{"compound": "cubic perovskite TiPbO3", "method": "RPBE", "computed Eg (direct) [eV]": 1.633}
{"compound": "CaHgOS", "space_group": "P63mc", "system": "+0.8% biaxial strain in the (0001) plane", "method": "HSE06@PBE", "computed Eg (direct) [eV]": 1.786}
{"compound": "B2NP", "space_group": "R3m", "system": "+3% biaxial strain in the (0001) plane", "method": "GFN1-xTB (tight binding)", "computed Eg (direct) [eV]": 0.819}
{"compound": "GeBi2Te4", "system": "sheet, +2% biaxial strain in its plane", "method": "HSE", "computed Eg (direct) [eV]": 0.831}
{"compound": "ZnMgRb2F6", "space_group": "P4/mmm", "system": "(001) biaxial strain, ε = +1.5%", "method": "SCAN", "computed Eg (direct) [eV]": 6.701}
{"compound": "ZnCdS2", "space_group": "P3m1", "system": "(0001) biaxial strain, ε = +4.5%", "method": "HSE06@PBE", "computed Eg (direct) [eV]": 2.122}
{"compound": "h-TiBaO3", "system": "uniaxially strained by -1% along [1-100]", "method": "r²SCAN", "computed Eg (direct) [eV]": 2.261, "observed": "unstrained TiBaO3 (tetragonal, P4mm): smallest direct gap 3.13 eV (single crystal, 298 K, from k^2 extrapolation, optical absorption edge)"}
{"compound": "Hf2ScCsO6", "space_group": "P4/mmm", "system": "fixed CsYHf2O6 cell", "method": "SCAN", "computed Eg (direct) [eV]": 2.400}
{"compound": "SnSiO4", "space_group": "P63mc", "method": "GGA-PBEsol", "computed Eg (direct) [eV]": 2.979}
{"compound": "SiO2", "space_group": "Pbcn", "system": "fixed GeO2 cell", "method": "HSEsol", "computed Eg (direct) [eV]": 4.617, "observed": "unstrained SiO2 (P42/mnm): optical gap 8.75 eV (single crystal, 290 K, optical absorption threshold)"}
{"compound": "Ba2BiTaO6", "space_group": "C2/m", "method": "BLYP", "computed Eg (direct) [eV]": 2.719, "observed": "Ba2BiTaO6 (R-3): band gap 3.2 eV (film, 40 nm, optical absorption)"}
{"compound": "AsTaO4", "space_group": "Cmmm", "method": "PW91", "computed Eg (direct) [eV]": 1.079}
{"compound": "AuKS", "space_group": "Cmcm", "method": "GGA-PBEsol", "computed Eg (direct) [eV]": 2.140}
{"compound": "AlSbO4", "space_group": "P3121", "method": "HSE06@PBE", "computed Eg (direct) [eV]": 4.556}
{"compound": "Mg2HgSeTe2", "space_group": "I-4m2", "method": "HSE03", "computed Eg (direct) [eV]": 1.286}
{"compound": "SnHfS4", "space_group": "Cm", "method": "HSE06@PBE", "computed Eg (direct) [eV]": 1.296}
{"compound": "Sn2ZrS6", "system": "2D sheet, fixed TiSn2S6 cell", "method": "GGA-PBE", "computed Eg (direct) [eV]": 1.378}
{"compound": "BiSbTe3", "system": "sheet", "method": "HSE03", "computed Eg (direct) [eV]": 1.356}
{"compound": "ZnHgSe2", "space_group": "P3m1", "method": "TASK", "computed Eg (direct) [eV]": 1.011}
{"compound": "CSiO4", "space_group": "P21", "method": "HSEsol", "computed Eg (direct) [eV]": 7.956}
{"compound": "Ba3In2O6", "space_group": "I4/mmm", "system": "-0.8% biaxial strain in the (100) plane", "method": "PBEsol0", "computed Eg (direct) [eV]": 3.441}
{"compound": "Sr2Nb2O7", "space_group": "Cmc21", "system": "-1% biaxial strain in the (100) plane", "method": "r²SCAN", "computed Eg (direct) [eV]": 3.297, "observed": "unstrained Sr2Nb2O7 (layered perovskite, Cmc21): band gap 3.9 eV"}
{"compound": "Ge6STe5", "space_group": "P1", "system": "(001) biaxial strain, ε = +1%", "method": "HSE06@PBE", "computed Eg (direct) [eV]": 0.871}
{"compound": "HgS", "space_group": "P3221", "method": "PBE0", "computed Eg (direct) [eV]": 3.547, "observed": "band gap 2.0 eV (red form)"}